First-principles data

| compound | symmetry | method | remark | result | lab value |
|---|---|---|---|---|---|
| wurtz-stannite Ag2MnSnS4 | - | r²SCAN and PBEsol+U | - | electronic permittivity 7.49; ionic permittivity 2.49; refractive index 2.74; birefringence 0.098; reflectance below the gap 0.216; electronic polarisability 30.8 Å³ per formula unit | - |
| 19H-SiC | P3m1 | DFT (r2SCAN) | - | electronic permittivity 6.62; ionic permittivity 3.33; refractive index 2.57; birefringence 0.044; reflectance below the gap 0.194; electronic polarisability 3.22 Å³ per formula unit | SiC (3C, F-43m): electronic permittivity = 6.52; SiC (6-layer polytype, P63mc): size of the birefringence = 0.043 (at 589 nm, Thibault's sodium-light value); SiC (moissanite): refractive index = 2.65 (single crystal, synthetic gemstone) |
| monoclinic Cu2SO4 | C2/c | DFT (r2SCAN) | - | electronic permittivity 3.26; ionic permittivity 3.36; refractive index 1.81; birefringence 0.070; reflectance below the gap 0.083; electronic polarisability 9.32 Å³ per formula unit | - |
| CaTeF6 | Fm-3m | DFT (r2SCAN) | has imaginary modes | electronic permittivity 2.12; ionic permittivity 4.51; refractive index 1.46; birefringence 0.000; reflectance below the gap 0.035; electronic polarisability 10.6 Å³ per formula unit | - |
| trigonal GaGeAsS | P3m1 | hybrid DFT (HSE06) | - | electronic permittivity 8.05; refractive index 2.84; birefringence 0.519; reflectance below the gap 0.229; electronic polarisability 15.5 Å³ per formula unit | - |
| orthorhombic BaMnS2 | Pnma | r²SCAN+rVV10 and HSE06 | - | electronic permittivity 5.07; refractive index 2.25; birefringence 0.034; reflectance below the gap 0.148; electronic polarisability 13.7 Å³ per formula unit; highest polar longitudinal frequency 411 cm-1 | - |
| rhombohedral AgScTe2 | R3m | r²SCAN and r²SCAN+rVV10 | - | electronic permittivity 10.7; ionic permittivity 7.00; refractive index 3.27; birefringence 0.179; reflectance below the gap 0.283; electronic polarisability 21.0 Å³ per formula unit | - |
| trigonal AgCrMo2O8 | P-3m1 | r²SCAN+U and HSE06 | has imaginary modes | electronic permittivity 3.85; refractive index 1.96; birefringence 0.145; reflectance below the gap 0.106; electronic polarisability 20.4 Å³ per formula unit; highest polar longitudinal frequency 976 cm-1 | - |
| Gd2Si2O7 | P-1 | hybrid DFT (HSE06) | - | electronic permittivity 3.25; refractive index 1.80; birefringence 0.036; reflectance below the gap 0.082; electronic polarisability 13.9 Å³ per formula unit | - |
| monoclinic Ti3V2O9 | C2/c | r²SCAN+U and HSE06 | - | electronic permittivity 5.91; ionic permittivity 40.3; refractive index 2.43; birefringence 0.105; reflectance below the gap 0.174; electronic polarisability 21.5 Å³ per formula unit | - |
| CoTi2O2(PO4)2 | P21/c | hybrid DFT (HSE06) | - | electronic permittivity 3.66; refractive index 1.91; birefringence 0.161; reflectance below the gap 0.098; electronic polarisability 19.5 Å³ per formula unit | - |
| triclinic Sr2YF8 | P-1 | hybrid DFT (HSE06) | - | electronic permittivity 2.49; refractive index 1.58; birefringence 0.207; reflectance below the gap 0.050; electronic polarisability 12.0 Å³ per formula unit | - |
| monoclinic Ag2B2SeS3 | C2 | DFT (r2SCAN) | - | electronic permittivity 7.42; ionic permittivity 2.52; refractive index 2.72; birefringence 0.217; reflectance below the gap 0.214; electronic polarisability 21.9 Å³ per formula unit | - |
| monoclinic Ag3MgF7 | C2/m | hybrid DFT (HSE06) | - | electronic permittivity 3.21; refractive index 1.79; birefringence 0.210; reflectance below the gap 0.080; electronic polarisability 14.9 Å³ per formula unit | - |
| Ruddlesden–Popper SrDy2Al2O7 | - | DFT (r2SCAN) | - | electronic permittivity 3.83; ionic permittivity 19.1; refractive index 1.96; birefringence 0.007; reflectance below the gap 0.105; electronic polarisability 15.4 Å³ per formula unit | - |
| monoclinic Bi2OF4 | C2/c | hybrid DFT (HSE06) | - | electronic permittivity 3.64; refractive index 1.91; birefringence 0.062; reflectance below the gap 0.098; electronic polarisability 11.0 Å³ per formula unit | - |
| orthorhombic SrCu2SiS4 | I222 | hybrid DFT (HSE06) | - | electronic permittivity 5.49; refractive index 2.34; birefringence 0.128; reflectance below the gap 0.162; electronic polarisability 23.2 Å³ per formula unit | - |
| orthorhombic AgAuF4 | Fddd | hybrid DFT (HSE06) | - | electronic permittivity 2.87; refractive index 1.69; birefringence 0.285; reflectance below the gap 0.066; electronic polarisability 8.27 Å³ per formula unit | - |
| tetragonal Cu2HgO4 | I41/a | DFT (r2SCAN) | - | electronic permittivity 11.1; ionic permittivity 4.75; refractive index 3.34; birefringence 0.751; reflectance below the gap 0.290; electronic polarisability 14.3 Å³ per formula unit | - |
| Th(SO4)(OH)2 | Pnma | DFT (r2SCAN) | - | electronic permittivity 2.83; ionic permittivity 6.13; refractive index 1.68; birefringence 0.029; reflectance below the gap 0.065; electronic polarisability 11.5 Å³ per formula unit | - |
| tetragonal SrHCl | P4/nmm | hybrid DFT (HSE06) | - | electronic permittivity 3.30; refractive index 1.82; birefringence 0.004; reflectance below the gap 0.084; electronic polarisability 6.08 Å³ per formula unit | - |
| LaMoO5 | P21/c | hybrid DFT (HSE06) | - | electronic permittivity 3.35; refractive index 1.83; birefringence 0.054; reflectance below the gap 0.086; electronic polarisability 12.0 Å³ per formula unit | - |
| monoclinic InAlCrF6 | C2 | r²SCAN+U and HSE06 | - | electronic permittivity 2.36; ionic permittivity 8.39; refractive index 1.54; birefringence 0.012; reflectance below the gap 0.045; electronic polarisability 10.8 Å³ per formula unit | - |
| Ca2YVO6 | P21/c | hybrid DFT (HSE06) | - | electronic permittivity 4.80; refractive index 2.19; birefringence 0.039; reflectance below the gap 0.139; electronic polarisability 16.4 Å³ per formula unit | - |